According to PBE+D3(BJ), Ta2MoReS8 [No. 8] (remark: doubtful) has a density of states within about 0.4 eV of the Fermi level of 0.247 states/eV per atom.

At the PBE+D3(BJ) level, a (11-20)-oriented Cd2ZnS3 surface [No. 156] (4.1 Å thin film) (remark: doubtful: it includes the strain energy of another functional's geometry) shows a surface energy of 0.5 J/m2.

At the r2SCAN level, Sb(Si) in LaRu2Si2 [No. 139] (substitution level 1/10) shows a lattice constant a of 4.254 Å, a lattice constant c of 10.10 Å, a mean distance from the doped site to its 4 nearest neighbours of 2.567 Å and a change in volume per atom of 2.359 %.

At the PBE level, a free-standing 2D crystal of 2H-WSSe [No. 186] (1-layer) (remark: doubtful) shows a hole mass (harmonic mean over directions) of 0.440 m_e.

According to PBE+D3, a (10-10)-oriented 3R-copper indium oxide surface (4.8 Å thin film) has a surface energy of 1.6 J/m2.

At the PBEsol level, a neutral Sb vacancy (next to 4 In) in In2GaSb3 [P3m1] (24-atom cell, from the pure elements) (remark: doubtful: it includes the strain energy of another functional's geometry) shows a formation energy of 2.4 eV.

At the r2SCAN level, the (010) surface of Ti2CuAl3 [Cm] (3.8 Å film) shows a density of states within about 0.2 eV of the Fermi level of 1.013 states/eV per atom.

According to PBEsol, SbVSe4 [No. 74] has a lattice constant a of 6.800 Å, a lattice constant b of 7.905 Å, a lattice constant c of 10.87 Å, a density of 5.555 g/cm³, a mean distance to the nearest neighbour of 2.517 Å and a shortest distance between two atoms of 2.464 Å.

At the PBE level, orthorhombic indium(II) sulfide shows a theoretical smallest direct gap of 1.562 eV. Measurements on it find a smallest direct gap of 2.58 eV (orthorhombic, single crystal, 10 K, optical absorption).

At the HSE06 level, Ga(Sn) (next to 6 Se) in a sheet of ordered SnSe1.5S0.5 (substitution level 1/12) shows a theoretical gap between filled and empty levels of 0.162 eV and a largest spin moment on one atom of 0.062 μB.

According to PBEsol, V(N)× (site 1 of 4) in AlB5N6 [No. 146] (48 atoms per supercell) has a mean outward shift of the defect site's first shell of neighbours of 0.142 Å and a largest shift of a host atom of 0.163 Å.

At the r2SCAN level, a neutral Ge vacancy (site 2 of 2) in Ge3Si5 [Amm2] (32-atom cell, Si-rich) shows a formation energy of 3.2 eV.